S9SeZr5 (P3m1)
functional: MACE-MPA-0+D3(BJ) (machine-learned potential)
atomic volume: 22.4 Å³/atom

InN3Sc2 (I4/mmm)
functional: PW91
modulus of rigidity (Hill average): 123.4 GPa
Hill Young's modulus E_H: 302.7 GPa
elastic stiffness c11: 370.0 GPa
elastic stiffness c12: 65.33 GPa
elastic stiffness c13: 116.9 GPa

nitratine (NaNO3) (R-3c)
functional: LDA
remark: doubtful
hole effective mass (harmonic mean over directions): 6.600 m_e

CoIrRu (P3m1), ε_biax = -2.25% in the (0001) plane
functional: vdW-DF-C09
near-Fermi-level density of states (DOS, window half-width ≈ 0.4 eV): 1.189 states/eV per atom
maximum site-projected spin moment: 1.073 μ_B

Pb3SeTe2 (P-6m2)
functional: LDA
theoretical smallest valence-to-conduction band gap at the same k-point: 0.523 eV

LuNbSi2 (Pmc2_1)
functional: PBE
ΔE_f: -0.65 eV/atom

BBa2Cl17Zr6 (I4/m)
functional: PBEsol
CBM effective mass: 1.78 m_e

Te2Zr (Pa-3)
functional: PBE+D3(BJ)
relative energy (octahedral 1T polymorph taken as zero): 296.7 meV/atom

BLiS2 (R3m)
functional: PBE
ΔE_f: -0.53 eV/atom

CLi4SeTl2 (R-3m)
functional: PBE
ΔE_f: 0.04 eV/atom

Ag2CuSn (Pmm2)
functional: LDA (VWN)
near-Fermi-level density of states (DOS, window half-width ≈ 0.2 eV): 0.279 states/eV per atom

LaO9Y5 (Cm), ε_biax = +1.6% in the (001) plane
functional: HSE06@PBE
theoretical smallest valence-to-conduction band gap at the same k-point: 5.729 eV

CrO3 (Ama2), +2% uniaxial strain along [100]
functional: PBE+D3(BJ)
atomic volume: 14.7 Å³/atom
experiment: unstrained CrO3 (Ama2): volume = 14.71 Å³/atom (diffraction)

HfO8TiZr2 (I-42m), uniaxially strained by -1.6% along [001]
functional: PBE
cell length a: 5.078 Å
c: 10.37 Å
density: 6.668 g/cm^3
average nearest-neighbour interatomic distance: 1.991 Å
d_min(Ti–first shell): 1.861 Å
largest Ti–ligand distance in the first coordination shell: 1.861 Å

C2SiZr (P6_3mc)
functional: PBE0
theoretical band gap: 2.20 eV

Bi5Sb3 (R3m)
functional: PET-OMAD-S (machine-learned potential)
modulus of rigidity (Hill average): 19.29 GPa
Hill Young's modulus E_H: 49.34 GPa
elastic stiffness c11: 72.89 GPa
elastic stiffness c12: 25.60 GPa
elastic stiffness c13: 25.76 GPa
elastic stiffness c33: 44.43 GPa

AlGa3N2P2 (Cm)
functional: PBEsol
atomic volume: 15.2 Å³/atom

KBiTi2O6 (P4/mmm)
functional: PBEsol
remark: doubtful
CBM effective mass: 0.69 m_e

Co2FeNi (R-3m)
functional: EAM (force field)
bulk modulus: 164 GPa

RuSi (P6_3/mmc), initialized in the wurtzite phase
functional: PBE
remark: doubtful: it includes the strain energy of another functional's geometry
relative total energy (P213 phase taken as zero): 596.2 meV/atom

2H-CSi, ε_biax = +2.4% in the (10-10) plane
functional: PBEsol
hole effective mass (harmonic mean over directions): 0.639 m_e
E_strain: 19.62 meV/atom
mean in-plane stress (negative in compression): 12.23 GPa
experiment: unstrained CSi (6H, P63mc): hole mass = 1 m_e

C4TiZr3 (Pm-3m)
functional: r²SCAN
atomic volume: 12.4 Å³/atom

CuNiF4 (Cmmm), +3% uniaxial strain along [100], other dimensions held
functional: WC
net magnetic moment μ: 0.33 Bohr magnetons per atom

Al4MoNb (F222)
functional: PBE
largest Mo–ligand distance in the first coordination shell: 2.887 Å

LiNbS3 (R3c)
functional: PBEsol
theoretical smallest valence-to-conduction band gap at the same k-point: 0.972 eV

HfTiO4 (C2/m)
functional: MACE-MPA-0 (machine-learned potential)
atomic volume: 13.1 Å³/atom

O2Si (P1)
functional: PBEsol
cell length a: 4.938 Å
cell parameter along the b axis: 7.112 Å
c: 7.118 Å
density: 1.927 g/cm^3
average nearest-neighbour interatomic distance: 1.622 Å
d_min(O–first shell): 1.611 Å
experiment: density = 2.281 g/cm³ (α-tridymite, triclinic (pseudo-orthorhombic))

GeP, sheet, +1.5% biaxial strain in its plane
functional: HSE06
ionization energy: 6.08 eV

SSeW (R3m), pressurized to 3 GPa
functional: LDA
atomic volume: 17.4 Å³/atom

GeRu2Si (P4/mmm), +2% biaxial strain parallel to (110), zero out-of-plane strain
functional: revTPSS
remark: doubtful
average band velocity magnitude at E_F: 7.613 10⁵ m/s

C5GeSi4 (R3m)
functional: GFN1-xTB (tight binding)
hole effective mass (harmonic mean over directions): 0.914 m_e

O4SiZr (F-43m)
functional: PBEsol
ΔE_f: -3.00 eV/atom
experiment: O4SiZr (α, I41/amd): formation enthalpy = -2031.2 kJ/mol, or -3.5087 eV/atom (298 K)